Calculated properties

Formula; Symmetry; System; Method; Remark; Result; measured
monoclinic Pt2TiZrSi4; Pm; -1.5% (010) biaxial strain; PET-MAD-S 1.6 (machine-learned potential); -; "elastic strain energy 3.574 meV per atom; half-trace of the in-plane stress tensor (compression negative) -2.545 GPa"; -
γ-CuTi-type AgTi; -; external pressure of 1.5 GPa; EAM (force field); -; volume per atom 17.4 A^3/atom; AgTi (P4/mmm) at ambient pressure: volume = 17.17 Å³/atom (diffraction)
triclinic BiSbAs2O10; P-1; -; PBE; -; formation energy -1.07 eV per atom; -
In2AsBi; P-4m2; -; r2SCAN; -; "mean density of states in a window of roughly ±0.2 eV centred on EF 0.398 states/eV per atom; average electron speed at the Fermi level 10.29 10⁵ m/s"; -
hexagonal Pd6GeSi2; P-6; -; PBEsol; doubtful: the k-mesh, or the interpolation on it, may be too coarse; mean density of states in a window of roughly ±0.2 eV centred on EF 0.213 states/eV per atom; -
tetragonal InBSb2; P-4m2; -; PBE+D4; -; theoretical band gap 0.00 eV; -
cubic BaS; F-43m; -; PBEsol; -; "⟨ε∞⟩ 3.763; static refractive index n(0) averaged over directions 1.940; extraordinary minus ordinary refractive index 0.000"; "BaS (Fm-3m): refractive index = 2.155 (at 589 nm, 298 K); BaS (rock-salt, Fm-3m): electronic permittivity = 4.5"
monoclinic CoPd4PtSi3; Pm; under +6.75% shear between [001] and [010]; WC; -; net magnetization 0.09 μ_B/atom; -
hexagonal ordered Si0.5Ge0.5; P63mc; relaxed from P63mc; B3LYP; -; theoretical lowest direct bandgap 1.424 eV; -
monoclinic Ag7InS4; C2/m; -; LDA; doubtful: the gap is so narrow that the bands may be inverted; hole effective mass (harmonic mean over directions) 0.540 m0; -
rhombohedral Hf3Ge3N8; R3; -; PBE; -; conduction-band effective mass 0.33 m0; -
orthorhombic ordered LaCl1.5I1.5; Amm2; -1.5% strain applied along the [100] axis; optB88-vdW; -; volume per atom 32.3 A^3/atom; -
monoclinic Ni5Co3Si8; Pm; -; PBE; -; "cell length a 5.256 Å; b-axis length 3.158 Å; c-axis lattice parameter 11.59 Å; ρ_calc 5.997 g cm⁻³; nearest-neighbor distance averaged over all atoms 2.283 Å; conventional-cell β 90.06 degrees"; -
rhombohedral VTi3C2N2; R-3m; -; PBE; -; "cell length a 3.003 Å; c-axis lattice parameter 29.42 Å; ρ_calc 5.345 g cm⁻³; nearest-neighbor distance averaged over all atoms 2.112 Å; d_min(C–first shell) 2.099 Å; maximum first-shell bond length around carbon 2.118 Å"; -
tetragonal NiTa4As; P4/mcc; -; PBE; -; volume per atom 16.4 A^3/atom; -
TiSbSe2Te2; Pm; -; optB88-vdW; doubtful: it relaxed to a cell whose proportions differ from the given one's by over 8%; formation energy -0.49 eV per atom; -
rhombohedral ordered Ga0.75Al0.25P; R3m; -; PBEsol; -; volume per atom 20.2 A^3/atom; -
monoclinic AlGa2LuO6; Cm; -; PBE; -; volume per atom 11.9 A^3/atom; -
kesterite SnCu2MgS4; -; +1.5% strain applied along the [001] axis; GLLB-SC; -; conduction-band effective mass 0.19 m0; -
tetragonal ordered Zr0.5Hf0.5O2; I-4m2; -; HSE06; -; theoretical lowest direct bandgap 5.989 eV; -
trigonal AlGaNP; P3m1; -3% strain applied along the [11-20] axis; PBE; -; "elastic strain energy 5.536 meV per atom; stress along the uniaxial loading direction (positive for tension) -4.063 GPa"; -
hexagonal RuCo; P63/mmc; -; MACE-MPA-0 (machine-learned potential); -; minimum optical phonon frequency ω_min at the Γ point (imaginary modes negative) 109.7 cm^-1; -
monoclinic ordered Al0.5In0.5N; C2/m; -; PET-OMAD-S (machine-learned potential); -; formation energy -0.42 eV per atom; -
tetragonal CrMgO4; I41/amd; -; LAK; doubtful: it includes the strain energy of another functional's geometry; formation energy -2.17 eV per atom; CrMgO4 (phase not stated): formation enthalpy = -318.3 kcal/mol
tetragonal Ga2FeTe4; P-42m; -1% (001) biaxial strain; MACE-MPA-0 (machine-learned potential); -; volume per atom 31.0 A^3/atom; -
hexagonal Ir3LaSi2; P6/mmm; -; PBE; -; "ρ_calc 12.54 g cm⁻³; nearest-neighbor distance averaged over all atoms 2.599 Å; cell length a 5.649 Å; c-axis lattice parameter 3.700 Å; mean Ir-site bond distance (CN = 4) 2.466 Å"; -
hexagonal CoCuMn2Ge2; P-6m2; uniaxially strained by +1.6% along [1-100], zero transverse strain; MACE-MPA-0 (machine-learned potential); -; "elastic strain energy 2.383 meV per atom; stress along the uniaxial loading direction (positive for tension) 3.528 GPa"; -
rhombohedral Co3IrSi4; R3; -; PBE; without LO-TO splitting; top zone-centre optical mode 421 cm^-1; -
cotunnite-type BaH2; -; -2.4% strain applied along the [100] axis; PBEsol; -; theoretical band gap 2.32 eV; -
tetragonal ZnNiFe2; P4/mmm; -; PBEsol; -; "ρ_calc 8.590 g cm⁻³; nearest-neighbor distance averaged over all atoms 2.483 Å; cell length a 2.509 Å; c-axis lattice parameter 7.237 Å; mean Fe-site bond distance (CN = 14) 2.665 Å"; -
GeSi2O6; C2; +4.5% shear strain between [100] and [010]; rigid-ion Morse (force field); -; "elastic strain energy 3.073 meV per atom; shear stress σs 1.589 GPa"; -
orthorhombic SnZrPb2O6; Amm2; external pressure of 6 GPa; PBEsol; -; volume per atom 13.5 A^3/atom; -